Simulation summary

optB88-vdW run on TiPdSi2 (Pmn21), (100) surface, 3.9 Å film finished: calculated bandgap energy = 0.00 eV
LDA run on CoNiAl₂ (P2₁) finished: calculated bandgap energy = 0.00 eV
GGA-PBE run on Pd (Fm-3m), (001) surface plane, slab thickness = 15.5 Å finished: calculated bandgap energy = 0.00 eV; vs experimental value: bulk Pd (Fm-3m): band gap = 0 eV (a metal, no gap)
GGA-PBEsol run on AuCuAl₄ (Cmme), (110) surface plane, slab thickness = 8.8 Å finished: calculated bandgap energy = 0.00 eV
GGA-PBE run on Li₃In (Fm-3m), (110) surface plane, slab thickness = 7.0 Å finished: calculated bandgap energy = 0.00 eV
r²SCAN run on BaPbTi₂O₆ (I4mm) finished: calculated bandgap energy = 2.28 eV
LDA run on In₂Ga₂AlP₅ (Imm2), (010) surface plane, slab thickness = 7.9 Å finished: calculated bandgap energy = 1.03 eV
LDA run on 2H-LiNbS₂, (11-20) surface plane, slab thickness = 6.7 Å (remark: doubtful: the gap is so narrow that the bands may be crossed or inverted) finished: calculated bandgap energy = 0.05 eV
GGA-PBEsol run on NbMo (Cmmm), (010) surface plane, slab thickness = 11.5 Å finished: calculated bandgap energy = 0.00 eV
HSE06@PBE run on Ga₂AlPAs₂ (P3m1), (11-20) surface plane, slab thickness = 5.9 Å finished: calculated bandgap energy = 0.91 eV
HSE run on SnGeTe₄, 2D sheet finished: calculated bandgap energy = 0.00 eV
PBE+D3(BJ) run on alpha-SnO, 2D sheet, layer count 2 finished: calculated bandgap energy = 1.00 eV; vs experimental value: SnO (P4/nmm): optical gap = 4.2 eV (nanostructure, 1 layer, electron energy-loss onset)
GGA-PBEsol run on TiSi₃C₄ (P3m1) finished: calculated bandgap energy = 0.99 eV
HSE06@PBE run on BiSb3Se3Te3 (Cm), sheet, 1 layer finished: calculated bandgap energy = 1.26 eV
GGA-PBE run on ZrN, (10-10) slab, thickness ≈ 8 Å, V substituted for the outermost Zr finished: calculated bandgap energy = 0.00 eV
r²SCAN run on NiSi (Pmmn), (001) surface plane, slab thickness = 4.7 Å finished: calculated bandgap energy = 0.00 eV; vs experimental value: bulk NiSi (Pnma): band gap = 0 eV (metallic, no gap)